DFT results

hybrid DFT (HSE06) predicts that Rb2SrCdAs2 in P-4m2 has a calculated largest eigenvalue gap in the neighborhood of the Fermi level of 1.111 eV and a calculated E_LUMO − E_HOMO of 1.111 eV. DFT-PBEsol gives a (100)-oriented surface of Cs4RuO4 in I4/m (8.5 Å film) (remark: not the ground state) a maximum local spin moment of 1.011 Bohr magnetons. MACE-MPA-0 (machine-learned potential) predicts that Ca3PdAl3Ge2 in P-62m has a compression modulus of 64 GPa. HISS gives Pb substituting for Bi in a sheet of NiBi2F8 (1 in 6) (remark: not the ground state) an electron affinity χ of 6.79 eV. DFT-PBEsol predicts that a Sb-for-Se substitution (Sb_Se) (site 4 of 6) in a sheet of Hf4ZrS4Se6 (16.7% Sb) (remark: doubtful) has a work function of 5.40 eV. DFT (r2SCAN) predicts that a (10-10)-oriented surface of CaCuAs in P-62m (11.7 Å film) has an average nearest-neighbor distance ⟨dNN⟩ of 2.645 Å, a film thickness t from the outermost nuclear positions of 10.91 Å and a shortest interatomic distance d_min of 2.503 Å. HSEsol gives a (100)-oriented surface of In2GaAs2Sb in I-4m2 (4.3 Å film) a calculated Eg^dir of 1.238 eV. PET-OMAD-S (machine-learned potential) gives the (110) surface of ScAuCuGa in F-43m (6.7 Å film) a surface energy σ of 1.25 J/m². DFT (LDA) predicts that Yb2Pd5Pt in I4/mmm has a ΔEf of -0.81 eV/atom. DFT (r2SCAN) predicts that a (010)-oriented surface of Zr2Ti3Ge4 in P2_1/c (6.9 Å film) has a work function of 3.28 eV. Experimentally, Sb2SeTe2 (alloy, R-3m) has a band gap of 0.42 eV (98 K, FTIR). M08-SO predicts that Sb2SeTe2 in Pnma (remark: doubtful) has a calculated largest eigenvalue gap in the neighborhood of the Fermi level of 2.732 eV and a calculated E_LUMO − E_HOMO of 2.732 eV. hybrid DFT (HSE06) gives a neutral vacancy on the Sb sublattice (V_Sb) (site 2 of 4) in Sb4SeTe5 in Imm2 (30-atom cell) (remark: doubtful: the cells may differ in a second way, such as a distortion that only some of them made, so their differences needn't come from the stated change) a DOS within ~0.4 eV of EF of 0.408 states/eV per atom. DFT (r2SCAN) gives Hf3AlN in Cmcm a unit-cell parameter a of 3.310 Å, a b of 11.34 Å and a lattice constant c of 8.854 Å. hybrid DFT (HSE06) predicts that a Si-for-Ge substitution (Si_Ge) in TaGe in P2_13 (1 in 16) has a substitution energy of -0.26 eV. DFT (r2SCAN) predicts that a (100)-oriented surface of Sr2Ag2In in C2/c (10.3 Å film) has a DOS within ~0.2 eV of EF of 0.575 states/eV per atom. rVV10 gives a neutral vacancy on the Sb sublattice (V_Sb) in Al7P4Sb3 in R3 (42-atom cell, from the pure elements) (remark: doubtful: it includes the strain energy of another functional's geometry) an E_form of 2.97 eV.